Computed values

Q: What does DFT (PBEsol) give for ScCo2C (space group P6222) (at 2.5 GPa)?
A: The cell volume per atom is 11.0 A^3/atom.

Q: What does DFT (PBEsol) give for orthorhombic BaSr$_{2}$Hg$_{4}$ (space group Immm, #71) (biaxially strained by -1.5% in the (001) plane)?
A: The average DOS within approximately ±0.2 eV of the Fermi level is 0.747 states/eV per atom, the E$_{strain}$ is 1.812 meV atom⁻¹ and the avg. in-plane stress (+ = tension) is -0.620 GPa.

Task: estimate the r2SCAN meta-GGA result for hexagonal MgMoN$_{2}$ (space group P6$_{3}$/mmc, #194).
Answer: a-axis lattice constant 2.911 angstrom, c 10.52 angstrom, theoretical density 6.379 g/cm³ and average nearest-neighbor distance ⟨d$_{NN}$⟩ 2.127 angstrom
When it is measured, a = 2.924 Å (powder XRD).

Q: What does r2SCAN meta-GGA give for ZrWGe (space group I4/mmm)?
A: The cell volume per atom is 17.8 A^3/atom.

Q: What does AM05 give for tetragonal CuGa$_{2}$PS$_{2}$ (space group I$\bar{4}$m2, #119) ([001] axis strained uniaxially by +4.5%)?
A: The hole effective mass (harmonic mean over directions) is 0.294 m0, the E$_{strain}$ is 9.078 meV atom⁻¹ and the applied uniaxial stress (σ > 0 for tension) is 3.526 GPa.

Q: What does GAM give for monoclinic NaZrPO$_{5}$ (space group C2/c, #15) (biaxially strained by +3.6% in the (001) plane) (remark: doubtful)?
A: The hole effective mass (harmonic mean over directions) is 0.955 m0.

Task: estimate the SG4 result for beta-MoGe2 (space group I4/mmm) (+2.4% biaxial strain in the (100) plane).
Answer: average DOS within approximately ±0.2 eV of the Fermi level 0.297 states/eV per atom, Fermi-surface average of v$_{F}$ 4.110 10⁵ m/s, E$_{strain}$ 18.43 meV atom⁻¹ and avg. in-plane stress (+ = tension) 8.012 GPa

Task: estimate the r2SCAN meta-GGA result for rhombohedral La$_{4}$Ti$_{3}$O$_{12}$ (space group R$\bar{3}$, #148) ([11$\bar{2}$0], [1$\bar{1}$00] shear strain component = +1.8%).
Answer: computed lowest direct bandgap 3.378 eV
In experiments on unstrained La4Ti3O12 (R-3), the band gap is 3.95 eV (powder, diffuse reflectance onset).

Task: estimate the mBJ result for Ni2SiO4 (space group Fd-3m).
Answer: computed E$_{gap}$ 4.40 eV

Q: What does DFT (PBEsol) give for orthorhombic Pt$_{3}$AgCu$_{4}$ (space group Pmm2, #25) ([010] axis strained uniaxially by -1%)?
A: The average DOS within approximately ±0.2 eV of the Fermi level is 0.495 states/eV per atom, the E$_{strain}$ is 0.268 meV atom⁻¹ and the applied uniaxial stress (σ > 0 for tension) is -0.721 GPa.

Task: estimate the rev-vdW-DF2 result for trigonal TiSn$_{3}$Se$_{8}$ (space group P$\bar{3}$m1, #164).
Answer: theoretical density 5.690 g/cm³, average nearest-neighbor distance ⟨d$_{NN}$⟩ 2.698 angstrom, a-axis lattice constant 3.791 angstrom, c 24.29 angstrom and ⟨d$_{NN}$⟩ (Ti site, 6-fold coordination) 2.616 angstrom

Q: What does LAK give for rhombohedral Ta$_{2}$Co$_{3}$NiSi$_{6}$ (space group R3m, #160)?
A: The average DOS within approximately ±0.4 eV of the Fermi level is 0.312 states/eV per atom.

Q: What does HSE06 hybrid DFT give for rhombohedral MgZrO$_{3}$ (space group R$\bar{3}$c, #167)?
A: The theoretical density is 4.536 g/cm³, the average nearest-neighbor distance ⟨d$_{NN}$⟩ is 1.978 angstrom, the a-axis lattice constant is 5.389 angstrom, the c is 14.28 angstrom and the ⟨d$_{NN}$⟩ (Mg site, 3-fold coordination) is 1.949 angstrom.

Task: estimate the DFT (PBEsol) result for hexagonal SrAgPb (space group P$\bar{6}$2m, #189).
Answer: lowest zone-center optical phonon frequency (negative if imaginary) 53.67 cm^-1

Q: What does r2SCAN meta-GGA give for rhombohedral Ca$_{2}$BiI (space group R$\bar{3}$m, #166)?
A: The cell volume per atom is 36.0 A^3/atom.

Task: estimate the HSE06@PBE result for an isolated sheet of HfS$_{2}$.
Answer: computed lowest direct bandgap 3.180 eV

Task: estimate the DFT (PBEsol) result for triclinic SnO$_{2}$ (space group P1, #1).
Answer: computed E$_{gap}$ 2.32 eV
In experiments on SnO2 (rutile, P42/mnm), the band gap is 3.7 eV.

Q: What does DFT-LDA give for InGa3P4 (space group P-4m2) (remark: doubtful)?
A: The electron effective mass is 0.09 m0.

Q: What does r2SCAN meta-GGA give for tetragonal LiMnAs (space group P4/nmm, #129) (remark: not the ground state; doubtful: it relaxed to a cell whose proportions differ from the given one's by over 8%)?
A: The magnetization M is 1.63 μ_B/atom.

Q: What does r2SCAN meta-GGA give for orthorhombic Sn$_{2}$Ge$_{3}$Se$_{2}$Te$_{3}$ (space group Imm2, #44) ([001] axis strained uniaxially by +3%)?
A: The E$_{strain}$ is 1.741 meV atom⁻¹ and the applied uniaxial stress (σ > 0 for tension) is 0.631 GPa.

Q: What does HSE06 hybrid DFT give for orthorhombic CsPbBr3 (space group Pnma) (-0.8% uniaxial strain along [010])?
A: The computed E$_{gap}$ is 3.79 eV.

Q: What does HSE06 hybrid DFT give for tetragonal MnPt$_{3}$Ni$_{4}$ (space group P4/mmm, #123) (remark: not the ground state)?
A: The computed E$_{gap}$ is 0.00 eV.

Q: What does WC give for tetragonal CsRbCd$_{2}$Bi$_{2}$ (space group P4mm, #99)?
A: The average DOS within approximately ±0.2 eV of the Fermi level is 0.127 states/eV per atom.

Q: What does LAK give for cubic ZrAgF$_{6}$ (space group Fm$\bar{3}$m, #225)?
A: The average DOS within approximately ±0.2 eV of the Fermi level is 0.753 states/eV per atom.